MACE-MPA-0 (machine-learned potential) run on PdNa2C2 (P-3m1) finished: volume per atom = 18.6 Å3/atom
SevenNet-l3i5+D3(BJ) (machine-learned potential) run on trigonal tellurium (P3121), pressurized to 1.5 GPa (remark: doubtful) finished: volume per atom = 30.2 Å3/atom; vs measured: Te (P3121) at ambient pressure: volume = 33.99 Å³/atom (diffraction)
DFT (LDA) run on wurtzite GaP (P63mc) finished: volume per atom = 19.9 Å3/atom; vs measured: GaP (F-43m): volume = 20.24 Å³/atom (diffraction)
DFT-PBE run on iron digermanide (P4/mmm) finished: volume per atom = 14.7 Å3/atom
DFT-PBE run on tin dioxide (P3221), pressurized to 4 GPa finished: volume per atom = 15.0 Å3/atom; vs measured: SnO2 (P42/mnm) at ambient pressure: volume = 11.92 Å³/atom (diffraction)
rigid-ion Morse (force field) run on ordered Sn0.25Si0.75O2 (P2/m), [001] axis strained uniaxially by +1.5% finished: volume per atom = 9.2 Å3/atom
DFT-PBE run on Ir2BaB2 (I4/mmm) finished: volume per atom = 17.9 Å3/atom
rVV10 run on Ca3H2I4 (I4/mmm), pressurized to 6 GPa finished: volume per atom = 30.2 Å3/atom
rev-vdW-DF2 run on ZnSnSSe (P-6m2) finished: volume per atom = 29.0 Å3/atom
SevenNet-0 (machine-learned potential) run on ZnSbAsO (P4/nmm), pressurized to 3 GPa finished: volume per atom = 17.4 Å3/atom
revPBE run on fcc iridium (Fm-3m) finished: volume per atom = 14.6 Å3/atom; vs measured: volume = 14.15 Å³/atom (diffraction)
DFT-PBE run on TaVSi2 (Pmmm), pressurized to 5 GPa finished: volume per atom = 14.0 Å3/atom